Cu2HgSiS4 in Pmn21, Be substituting for Si, 1 in 4
functional: PBEsol
substitution energy E_sub: 0.44 eV

HfLa2O5 in C2/c, neutral Hf interstitial (Hf_i), 48-atom cell
functional: r²SCAN+D3(BJ)
total magnetization of the cell: 2 μB

Hf2Rh4ScZn in R-3m, Cd-for-Zn substitution (Cd_Zn), 1 in 4
functional: rev-vdW-DF2
remark: doubtful: it includes the strain energy of another functional's geometry
substitution energy E_sub: 0.59 eV

In4MgPt (100) in I4/mcm, 6.9 Å film
functional: PBEsol
vacuum work function: 4.01 eV

Al2BaMg6 in P4/mmm
functional: MACE-MPA-0 (machine-learned potential)
shear modulus (VRH average): 18.17 GPa
VRH Young's modulus: 47.12 GPa
single-crystal elastic constant C11: 68.18 GPa
single-crystal elastic constant C12: 14.29 GPa
single-crystal elastic constant C13: 35.17 GPa
single-crystal elastic constant C33: 42.91 GPa

germanium diarsenide in Pbam, free-standing 2D crystal, 2 layers
functional: rVV10
ionisation energy: 5.00 eV

Bi4Ca2Ga in I4/mmm, neutral Bi antisite on the Ca site (Bi_Ca), 28-atom cell
functional: r²SCAN+SOC
near-Fermi-level density of states (DOS, window half-width ≈ 0.4 eV): 0.424 states/eV per atom

Co2LaZn5 in Immm, neutral La vacancy defect (Vac_La), 32-atom cell
functional: r2SCAN
near-Fermi-level density of states (DOS, window half-width ≈ 0.4 eV): 0.637 states/eV per atom

Au2MgY in P6_3/mmc
functional: HSE06
calculated band gap: 0.00 eV

CuHf2In (100) in I4/mmm, 4.4 Å film
functional: r2SCAN
electron affinity (EA): 4.04 eV

Hf2S10Sn2Zr in Cm, neutral S vacancy defect (Vac_S) (site 3 of 10), 30-atom cell
functional: r²SCAN+D3(BJ)
calculated maximum gap around the Fermi energy: 0.550 eV
calculated highest occupied to lowest unoccupied eigenvalue gap: 0.000 eV

CdO3SnZn (010) in P2_1/m, 8.8 Å film
functional: TM
ionisation energy: 5.11 eV

NbNi5 in F-43m, vanadium-for-Nb substitution, 1 in 4
functional: r²SCAN+rVV10
near-Fermi-level density of states (DOS, window half-width ≈ 0.4 eV): 0.902 states/eV per atom

BiLiSr (100) in Pnma, 8.1 Å film
functional: PBEsol
ionisation energy: 3.69 eV

Ca3Ga2Ge2 in Immm, neutral Ga interstitial (Ga_i), 35-atom cell
functional: r²SCAN+SOC
near-Fermi-level density of states (DOS, window half-width ≈ 0.4 eV): 0.263 states/eV per atom

Cd2SeTe in P-4m2
functional: SevenNet-0 (machine-learned potential)
maximum zone-centre phonon frequency ω_max of the modelled cell: 155.5 cm⁻¹
energy of mixing ΔE_mix (reference states: CdSe and CdTe, both in space group F-43m): 8.448 meV/atom

Cu3LiTe4Ti in P-43m
functional: HISS
calculated maximum gap around the Fermi energy: 1.901 eV
calculated highest occupied to lowest unoccupied eigenvalue gap: 1.901 eV
expt.: band gap = 1.34 eV (powder, diffuse reflectance)

Al5As3GaSb3 in Cm, neutral Sb vacancy defect (Vac_Sb) (site 3 of 3), 24-atom cell
functional: PBEsol+D3(BJ)
remark: doubtful
total magnetization of the cell: 0.344 μB
highest spin magnetic moment among all atomic sites: 0.097 μB

Ba5CaSi12 in R3m, middle pair
functional: PBEsol
remark: doubtful: the result may have an error that comes from the set-up or the analysis
pair interaction energy E_int (negative values indicate attraction): -0.033 eV

Nb5Si4 in P63/mcm, neutral Nb vacancy (7-fold site), 36-atom cell
functional: r2SCAN
near-Fermi-level density of states (DOS, window half-width ≈ 0.4 eV): 0.478 states/eV per atom

Al2Sc3Zn4 (010) in C2/m, 4.3 Å film
functional: PBEsol
calculated band gap: 0.00 eV

Co6Pd in R-3m, (11-20) surface, 3.8 Å film
functional: PET-OMat-S (machine-learned potential)
surface formation energy: 2.19 J m⁻²

ZrIr2In in P4/mmm, neutral Zr vacancy, 32-atom cell, from the pure elements
functional: r²SCAN-L
remark: doubtful: it includes the strain energy of another functional's geometry
defect formation energy: 2.29 eV

BaGe2YZn2 in P6_3/mmc, neutral Y vacancy defect (Vac_Y), 36-atom cell
functional: r2SCAN
near-Fermi-level density of states (DOS, window half-width ≈ 0.4 eV): 0.400 states/eV per atom